Calculated properties

With Tersoff (force field), we obtain for 27R-silicon carbide (under uniaxial strain of +1% in the [0001] direction) a volume of 10.4 Å³ per atom. In experiments on unstrained SiC (27-layer polytype, R3m), the volume is 10.34 Å³/atom (diffraction).
Calculations on trigonal Br6IrLiRb2 (P-3m1, no. 164) with DFT-r2SCAN yield a static permittivity of 7.6.
Calculations on tetragonal Al2In3P5 (I-4m2, no. 119) (-1% isotropic strain within the (001) plane) with GFN1-xTB (tight binding) yield a volume of 24.2 Å³ per atom.
With HISS, we obtain for monoclinic Al4AsN3 (Cm, no. 8) (remark: doubtful) a calculated band gap of 0.89 eV.